Crystal & Symmetry & System & measured & Functional & Volume calculated with the RPBE functional [Å^3/atom] & ΔEf (RPBE) [eV per atom] \\
\hline
SrIn3 & P63/mmc & compare: mixture & - & RPBE & 31.01 & -0.309 \\
YPd2Sb & Fm-3m & compare: elements & - & RPBE & 20.38 & -0.836 \\
NaMg2Pd2Pt & P4/mmm & compare: mixture & - & RPBE & 17.73 & -0.553 \\
cubic LiPtAl2 & No. 225 & compare: mixture & volume = 13.44 Å³/atom (diffraction) & RPBE & 14.40 & -0.802 \\
cubic KTl2 & No. 227 & compare: structure & - & RPBE & 40.37 & -0.067 \\
tetragonal CaAg5P & No. 129 & compare: mixture & - & RPBE & 19.92 & -0.267 \\
rhombohedral Ti3B2C2 & No. 166 & compare: mixture & - & RPBE & 9.68 & -0.883 \\
trigonal YGeI & No. 164 & compare: mixture & - & RPBE & 36.15 & -0.962 \\
tetragonal Ti3O4 & No. 139 & compare: mixture & - & RPBE & 10.34 & -2.562 \\
cubic MgPt & No. 198 & compare: structure & formation enthalpy = -157 kJ/mol, or -0.816 eV per atom (give or take 0.022, at 298 K, by solution calorimetry) & RPBE & 16.95 & -0.700 \\
cubic TaN & - & compare: structure & TaN (P6/mmm): volume = 11.31 Å³/atom (diffraction); TaN (hexagonal): formation enthalpy = -251 kJ/mol (298 K) & RPBE & 10.93 & -0.643 \\